Calculations on the Ru-Fe-Sn compound Ru2FeSn (Fm-3m, #225) with PBEsol yield a magnetization M of 1.03 μ_B/atom. Measurements on it find a saturation moment per atom of 0.825 μB (Heusler, 77 K, in a field of 7 kOe).
Calculations on CuPt-ordered InGaSb2 with PBEsol yield a lowest optical phonon frequency at Γ (imaginary shown as negative) of 34.25 cm^-1.
With r2SCAN, we obtain for ZnSnN2 (Ima2) (on the lattice of ZnGeN2) (remark: doubtful) a density of electronic states g(E) within roughly 0.2 eV on either side of the Fermi level of 0.072 states/eV per atom.
Calculations on Ba2SrHf3O9 (barium strontium hafnium oxide) (P4/mmm, #123) with HSEsol yield a calculated VBM–CBM gap of 4.98 eV.
With PBE, we obtain for the Mo-Ru compound MoRu11 (R32, #155) (uniaxial [1-100] strain of +0.5%) a cell parameter along the c axis of 25.83 Å, a crystallographic density D_x of 11.99 g/cm^3, an average distance from each atom to its closest neighbor of 2.652 Å, a minimum first-shell coordination distance d_min of Ru of 2.643 Å, a maximum first-shell bond length around ruthenium of 2.748 Å and an average lateral strain of -0.119 %.
Calculations on FeSb (iron antimonide) (Cmcm, #63) ((001)-plane biaxial strain: -0.8%) with PBEsol yield a maximum first-shell bond length around iron of 2.586 Å and a strain perpendicular to the (001) plane of 0.606 %.
With r2SCAN0, we obtain for rock-salt MgS (at a pressure of 10 GPa) a calculated minimum vertical band gap of 7.000 eV.
With MACE-MPA-0 (machine-learned potential), we obtain for CdCu2O3 (cadmium copper oxide) (P3m1, #156) a lowest optical phonon frequency at Γ (imaginary shown as negative) of 16.70 cm^-1.
With PBEsol, we obtain for CdSnO2Se (P4/mmm) a volume per atom of 17.5 Å³ per atom.
Calculations on CdZnSSe (P3m1, #156) ((11-20)-plane biaxial strain: -1.5%) with LDA yield an effective mass of electrons of 0.10 m_e.
Calculations on beta-Mg3As2 (P-3m1) with PBE+D3 yield a volume per atom of 20.9 Å³ per atom. Experiment gives Mg3As2 (Pn-3m) a volume of 22.70 Å³/atom (diffraction).
With PBEsol, we obtain for In2AlN2Sb (P3m1, #156) (remark: doubtful: the cell is unstable against strain in DFT) an elastic stiffness coefficient c11 of 155.7 GPa, an elastic stiffness coefficient c12 of 71.23 GPa, an elastic stiffness coefficient c13 of 27.28 GPa, an elastic stiffness coefficient c33 of 79.22 GPa and an elastic stiffness coefficient c44 of -39.63 GPa.